Computed values

hexagonal dilithium peroxide, initial space group P63/mmc; r²SCAN; volume 8 Å³ per atom [observed: volume = 8.37 Å³/atom (diffraction)]
KAsO3 (potassium metaarsenate) (space group Immm); MACE-MPA-0 (machine-learned potential); volume 20 Å³ per atom [observed: KAsO3 (P21/c): volume = 17.39 Å³/atom (300 K, diffraction)]
Sr4V3O10 (space group I4/mmm); SevenNet-0 (machine-learned potential) (remark: not the ground state); volume 13 Å³ per atom
Ag3V (space group P63/mmc); SevenNet-0 (machine-learned potential); volume 17 Å³ per atom
TaRuSi (space group Pnma); GAM; volume 14 Å³ per atom
SiF4 (space group C2/c), -1% biaxial strain in the (001) plane; vdW-DF-C09; volume 12 Å³ per atom [observed: unstrained SiF4 (I-43m): volume = 15.83 Å³/atom (diffraction)]
WSc2 (space group I4/mmm); GGA-PBEsol; volume 20 Å³ per atom
Au3AgNb6 (space group Amm2); r2SCAN+SOC; volume 18 Å³ per atom
AlIn3NAs3 (space group P3m1); LDA; volume 23 Å³ per atom
HgCuAgGeTe4 (space group Ama2); PET-OMat-S (machine-learned potential); volume 32 Å³ per atom
Ni2CuAl5 (space group P2); SevenNet-l3i5 (machine-learned potential); volume 13 Å³ per atom
CrIrCoSn (space group F-43m); GGA-PBEsol; volume 14 Å³ per atom